Computed values

At the r²SCAN level, a neutral O vacancy (next to 2 Cu) in Ba3RuCu2O9 (P-3m1) (30-atom cell) shows a density of states within about 0.4 eV of the Fermi level of 0.414 states/eV per atom, a spin polarisation near the Fermi level of 53.59 %, a net spin moment of the cell of 3.827 μB and a largest spin moment on one atom of 1.121 μB.
According to r2SCAN+SOC, the Ti(Zr) defect (site 1 of 3) in Zr₅Ga₂C₃ (C2/m) (1 in 15) has a density of states within about 0.4 eV of the Fermi level of 0.300 states/eV per atom.
At the HSE06 level, Pt substituting for Pd in Ca3PdAg2 (P4/mmm) (1 in 4) shows a density of states within about 0.4 eV of the Fermi level of 0.467 states/eV per atom.
At the PET-OMAD-S (machine-learned potential) level, CaYAuGe (F-43m) shows a longitudinal speed of sound in a polycrystal of 3.949 km/s, a transverse speed of sound in a polycrystal of 2.187 km/s and an elastic Debye temperature of 257.3 K.
At the r²SCAN level, the Agᵢ[0] defect in KAgZrF₆ (P312) (27-atom cell) shows a net spin moment of the cell of 1 μB and a largest spin moment on one atom of 0.109 μB.
According to r2SCAN+rVV10, CoCr2Te4 (C2/m) has a magnetic moment of 1.07 μB/atom.
According to r²SCAN, CdZnO₂ (Pna2₁) has a lattice constant a of 5.895 Å, a lattice constant b of 6.891 Å and a lattice constant c of 5.452 Å.
According to LDA, La₃Al₃Si(010) surface (Imm2) (4.4 Å film) has a calculated band gap of 0.00 eV.
At the PBEsol+DMFT level, the V(Ni)[0] defect (next to 4 Cr and 8 Ni) in CrNi₆Sb (P4/mmm) (32-atom cell) shows a largest lasting moment of a d shell in the paramagnet of 3.024 μB and a largest instantaneous moment of a d shell of 3.414 μB.
At the BEEF-vdW level, the Sn(Ge) defect in A15 V₃Ge (1 in 8) shows a density of states within about 0.4 eV of the Fermi level of 1.290 states/eV per atom.
According to PBEsol+U, tungsten (remark: doubtful) has a density of states within about 0.4 eV of the Fermi level of 0.534 states/eV per atom.
According to HSE12s, Rb₅H₃Cl₂(010) surface (C2/m) (6.5 Å film) (remark: doubtful: the cells may differ in a second way, such as a distortion that only some of them made, so their differences needn't come from the stated change) has an electron affinity of 0.68 eV.
According to LDA, lutetium orthovanadate (C2/c) has a calculated widest gap near the Fermi level of 2.626 eV and a calculated gap between filled and empty levels of 2.626 eV. Experimentally, LuVO4 (I41/amd) has a band gap of 3.76 eV (optical absorption).
According to rev-vdW-DF2, the Sc(In)[0] defect (site 3 of 3) in Sc₃In₅ (Cmmm) (32-atom cell) has a density of states within about 0.4 eV of the Fermi level of 0.718 states/eV per atom.
According to PBEsol, InSbSe₂(11-20) surface (R-3m) (6.2 Å film) has a calculated band gap of 0.00 eV.
At the r²SCAN level, Sc₅Zn₄Al(101) surface (P4/mmm) (6.5 Å film) shows a density of states within about 0.2 eV of the Fermi level of 0.860 states/eV per atom.
According to PBEsol, the (110) surface of Ta4NbMo5 (P4/mmm) (6.8 Å film) (remark: doubtful) has a density of states within about 0.2 eV of the Fermi level of 1.067 states/eV per atom.
At the PBEsol level, a neutral N interstitial in Sc6Ga2O (Fm-3m) (36-atom cell, from the pure elements) shows a formation energy of -5.19 eV.
According to LDA, the V(Zn)[0] defect (site 3 of 8) in Zn₈S₅SeTe₂ (P3m1) (48-atom cell) (remark: doubtful) has a net spin moment of the cell of 0.000 μB.
At the r2SCAN+rVV10 level, the Sb(Ca)[0] defect in Ca₂RhNi₃Sb₄ (P-4m2) (30-atom cell, from the pure elements) shows a formation energy of 2.53 eV.
According to HSE06, O substituting for N in ScHfN2 (P63/mmc) (1 in 16) has a density of states within about 0.4 eV of the Fermi level of 0.240 states/eV per atom.
According to N12, the Mg(Ag) defect in Y₂Pd₅Ag (I4/mmm) (1 in 4) (remark: doubtful: it includes the strain energy of another functional's geometry) has a substitution energy of 0.04 eV.
According to HSE12, HfPdSi (Pnma) has a volume of 16.0 Å³/atom. As measured, it has a volume of 16.05 Å³/atom (diffraction).
According to SevenNet-l3i5 (machine-learned potential), VCl3 (P-31m) (remark: doubtful: it includes the strain energy of another functional's geometry) has a formation energy of -1.28 eV/atom. Experiment gives VCl3 (R-3) a formation enthalpy of -580.8 kJ/mol (298 K, standard value quoted from the CRC Handbook).
According to PET-MAD-S 1.6 (machine-learned potential), a nanosheet of In₂SiS₃ (P-1) (1 layer) (remark: doubtful: it includes the strain energy of another functional's geometry) has a formation energy of -0.55 eV/atom.
At the r²SCAN level, the V(Tl)[0] defect in Na₂TlInS₄ (P2/m) (32-atom cell, from the pure elements) shows a formation energy of 4.59 eV.
According to r²SCAN, SrPbCu₄O₆ (C2/m) has a formation energy of -1.18 eV/atom.
According to HSE06, zirconium titanate (I-4m2) has a calculated band gap of 3.80 eV. In experiments on ZrTiO4 (alloy, Pbcn), the band gap is 3.65 eV (diffuse reflectance at room temperature).
According to PBEsol, V₁₈CuNi₂P₃ (P3) has a density of states within about 0.4 eV of the Fermi level of 1.106 states/eV per atom and an energy of mixing from V6NiP and V6CuP in the P3 structure of -1.111 meV/atom.
At the HSE06 level, In₂AlPSb₂(100) surface (I-4m2) (6.6 Å film) shows an ionization potential of 5.06 eV.
According to r²SCAN, the Pd(Cu) defect in MgCuSb (Pnma) (1 in 8) has a density of states within about 0.4 eV of the Fermi level of 0.169 states/eV per atom.
According to mBEEF, Sn substituting for Ge (6-fold site) in BaGe7P12 (R-3) (1 in 14) (remark: doubtful: it includes the strain energy of another functional's geometry) has a substitution energy of -0.33 eV.